Computed values

PBEsol run on tetragonal strontium titanium oxide in I4/mcm, #140, substitutional tantalum impurity at the strontium site (Ta_Sr), 1 in 8 (remark: doubtful: the moment doesn't fit the electron count, so bands are partly filled on this k-mesh) finished: net spin moment of the cell = 1.298 μB, largest spin moment on one atom = 0.108 μB
PBEsol run on Ir₂Ba in P4₃32, #212 finished: volume = 25 Å³ per atom
v2-sregTM run on MnW₂Ti in P4/nmm, #129, (1 0 0) slab, 8.6 Å film finished: calculated band gap = 0.0 eV
SOGGA run on mullite-type Fe₄Bi₂O₉ (remark: not the ground state; doubtful: the moment doesn't fit the electron count, so bands are partly filled on this k-mesh) finished: largest spin moment on one atom = 3.854 μB [experiment: ordered moment 3.73 μB (single crystal, for Fe, 15 K, single-crystal neutron diffraction)]
PBEsol run on Ti₂CAs in R-3m, #166 finished: lowest optical phonon at the zone centre (negative if imaginary) = 172.6 cm⁻¹
r²SCAN+SOC run on Zn₆AuPt₂ in C2/m, #12 finished: density of states within about 0.2 eV of the Fermi level = 0.248 states/eV per atom
HSEsol run on Zn₂KBO₃Br₂ in R32, #155, substitutional cadmium impurity at the zinc site (Cd_Zn), 1 in 14 finished: calculated widest gap near the Fermi level = 5.052 eV, calculated gap between filled and empty levels = 5.052 eV [experiment: undoped Zn2KBO3Br2 (R32): optical gap 5.93 eV (UV absorption)]
EV93 run on Al₄FeSc₂Ge₂ in I4/mmm, #139, (1 0 0) slab, 4.0 Å film finished: work function = 3.7 eV